Simulation summary

Formula  Symmetry  Case  Theory  Remark  Result  lab value
hcp Rh (11$\bar{2}$0)  P6$_3$/mmc, no. 194  9.5 Å film  rev-vdW-DF2  doubtful: it includes the strain energy of another functional's geometry  surface energy 2.84 J/m²  -
Cd$_2$PI (11$\bar{2}$0)  P3m1, no. 156  8.7 Å film  PBE0@PBE  -  calculated smallest direct gap 2.792 eV  -
TlNi$_2$S$_2$ (101)  I4/mmm, no. 139  10.7 Å film  PET-MAD-S 1.6 (machine-learned potential)  -  surface energy 0.44 J/m²  -
Nb$_2$TaC$_3$ (010)  Immm, no. 71  6.7 Å film  MACE-MPA-0 (machine-learned potential)  -  surface energy 1.76 J/m²  -
PtIn2  Fm-3m  (111) surface, 18.7 Å film  revPBE  -  density of states within about 0.2 eV of the Fermi level 0.452 states/eV per atom  -
stishovite (SiO$_2$)  -  (100) facet, 10.5 Å film  BKS (force field)  -  surface energy 3.04 J/m²  SiO2 (amorphous): mean surface energy 0.259 J/m² (296 K, surface in air, HF solution calorimetry)
HfSiO (100)  P4/nmm, no. 129  6.5 Å film  GGA-PBEsol  -  surface energy 1.21 J/m²  -
TeSO6  R-3  neutral Te vacancy, 32-atom cell  GGA-PBEsol  -  calculated widest gap near the Fermi level 0.695 eV; calculated gap between filled and empty levels 0.000 eV  -
AgAl3  C2/m  (001) surface, 4.8 Å film  EAM (force field)  -  surface energy 1.06 J/m²  -
A15 Nb3Ga  Pm-3n  Pb substituting for Ga, 1 in 8  GGA-PBE  -  substitution energy 1.31 eV  -
B$_2$NP (11$\bar{2}$0)  R3m, no. 160  5.8 Å film  r²SCAN  -  mean distance to the nearest neighbour 1.573 Å; distance between the film's outermost nuclei 5.440 Å; shortest distance between two atoms 1.433 Å  -
Ge2Sb2Te5  Cm  (010) surface, 12.0 Å film  SevenNet-l3i5 (machine-learned potential)  -  surface energy 0.06 J/m²  -
Sn$_2$MgO$_3$ (010)  P2$_1$/m, no. 11  8.0 Å film  LAK  -  ionization potential 4.83 eV  -
hexagonal ZnS (10$\bar{1}$0)  -  9.8 Å film  HSE06@PBE  -  calculated smallest direct gap 3.466 eV  bulk ZnS (2H, P63mc): band gap 3.91 eV (2 K, gap at Gamma)
PtFeSi$_4$  R$\bar{3}$m, no. 166  V$_{\mathrm{Pt}}^{0}$ center, 24-atom cell  GGA-PBEsol  -  mean outward shift of the defect site's first shell of neighbours -0.044 Å; largest shift of a host atom 0.101 Å  -
hexagonal Ag2O  P-3m1  (11-20) surface, 7.7 Å film  LDA (VWN)  -  density of states within about 0.2 eV of the Fermi level 0.842 states/eV per atom  -
Al$_2$RhRu (110)  P4/mmm, no. 123  10.5 Å film  PW91  -  work function 4.76 eV  -
MoZrS$_3$Te  P3m1, no. 156  Hf$_{\mathrm{Zr}}$ center, 1 in 4  MACE-MPA-0 (machine-learned potential)  doubtful: it includes the strain energy of another functional's geometry  substitution energy 0.13 eV  -
ordered Sn$_{0.5}$Ge$_{0.5}$Se  Pmc2$_1$, no. 26  two-dimensional structure, 2 layers  HSE06@PBE  -  calculated smallest direct gap 1.502 eV  -
PbGeO$_3$  R$\bar{3}$c, no. 167  V$_{\mathrm{O}}^{0}$ center, 40-atom cell, from the pure elements  GGA-PBEsol  -  defect formation energy 3.05 eV  -
B2 MnNi  -  Pt$_{\mathrm{Ni}}$ center, 6.25% Pt  GGA-PBEsol  -  density of states within about 0.4 eV of the Fermi level 0.791 states/eV per atom; spin polarisation near the Fermi level -39.08 %; net spin moment of the cell 68.84 μB; largest spin moment on one atom 3.451 μB  -
ordered NiGe$_{0.5}$Si$_{0.5}$ (010)  Pmc2$_1$, no. 26  17.2 Å film  LDA  doubtful: it includes the strain energy of another functional's geometry  surface energy 2.44 J/m²  -
TaVO5  Pmn21  (100) surface, 3.8 Å film  GGA-PBE  -  surface energy 0.45 J/m²  -
gamma-InSe  R3m, no. 160  two-dimensional structure, 2 layers  r²SCAN+D3(BJ)  -  electron affinity 4.49 eV  InSe (layered, R3m): electron affinity 4.45 eV (few layers)
tetragonal VIr (110)  -  7.7 Å film  GGA-PBEsol  -  work function 4.92 eV  -
ordered Si$_{0.5}$Ge$_{0.25}$Sn$_{0.25}$  P$\bar{4}$m2, no. 115  Sn$_{\mathrm{i}}^{0}$ center, under +2% of biaxial strain in the (001) plane, 32-atom cell, from the pure elements  GGA-PBEsol  -  defect formation energy 2.71 eV  -
Ga$_5$InN$_6$  Pm, no. 6  -  GGA-PBE  -  calculated widest gap near the Fermi level 0.888 eV; calculated gap between filled and empty levels 0.888 eV  -
Ge3Bi3Sb2AsSe12  -  sheet  r²SCAN  doubtful: the cell and its end members may not have kept one structure  energy of mixing from GeBiSbSe4 and GeBiAsSe4 as such sheets -4.810 meV/atom  -
3C-SiC  F-43m  neutral C vacancy, 54-atom cell, C-rich  GGA-PBE  doubtful: it includes the strain energy of another functional's geometry  defect formation energy 4.36 eV  -
ZnMg$_2$O$_3$ (10$\bar{1}$0)  P$\bar{3}$m1, no. 164  5.2 Å film  HSE06  -  calculated band gap 2.72 eV  -
TaTiSi$_4$  Amm2, no. 38  V$_{\mathrm{Si}}^{0}$ center (site 2 of 4), 30-atom cell, from the pure elements  GGA-PBEsol  -  defect formation energy -0.24 eV  -
YCBr  C2/m, no. 12  C$_{\mathrm{i}}^{0}$ center, 24-atom cell  PBE+D3(BJ)  -  density of states within about 0.4 eV of the Fermi level 0.149 states/eV per atom  -